formula  symmetry  method  result  observed
delafossite ScCuO2  R-3m  TASK  calculated band gap Eg 3.0 eV  optical gap = 3.88 eV (3-layer polytype, powder, UV-vis absorption spectra)
SrAu2Ga2  P4/nmm  HSEsol+SOC  atomic volume 21 A^3/atom  -